B6Nb2Zn [P6/mmm, No. 191] | LDA | calculated bandgap: 0.0 eV
Hf2S10Sn3 [P-3m1, No. 164] | DD-r2SCANH+SOC | calculated bandgap: 2.2 eV
CuMgPbPt [F-43m, No. 216] | HSE | calculated bandgap: 0.0 eV
CsI6In2Y [R3, No. 146] | GGA-PBEsol | calculated bandgap: 2.0 eV
NaBaSF [P4/nmm], +1.2% uniaxial strain along [001] | TM | calculated bandgap: 3.4 eV
Al5AsP2Sb2 [R3m, No. 160], -3% biaxial strain in the (0001) plane, other dimensions held | HISS+SOC | calculated bandgap: 0.5 eV
CdInPS [R3m] | r2SCAN0 | calculated bandgap: 2.5 eV
Pb2Hg2ZnS5 [I-4m2], on the lattice of Cd2Hg2ZnS5 | PBE0 | calculated bandgap: 1.9 eV
Cu3KS2 [P-3m1, No. 164] | HSE | calculated bandgap: 2.4 eV; vs measured: Cu3KS2 (C2/m): band gap 1.46 eV (powder, UV-vis absorption)
AsIn5P2Sb2 [R3m, No. 160] | r2SCANh | calculated bandgap: 0.0 eV
In4P2AsSb [R3m] | PBEsol+D3(BJ) | calculated bandgap: 0.0 eV
CdK2S4Sn [I-42m, No. 121], at 3 GPa | DSH | calculated bandgap: 4.1 eV; vs measured: CdK2S4Sn (monoclinic) at ambient pressure: band gap 2.2 eV
Ge6Pb3Sn7 [Pm, No. 6] | HISS | calculated bandgap: 0.0 eV
Ba3Ge2SrTe8 [Pm, No. 6] | HSE | calculated bandgap: 1.2 eV
Mg2HfZr3In6 [I4mm] | r2SCAN+D3(BJ)-ATM | calculated bandgap: 0.0 eV
Ti4C3 [R3m] | HSE12 | calculated bandgap: 0.0 eV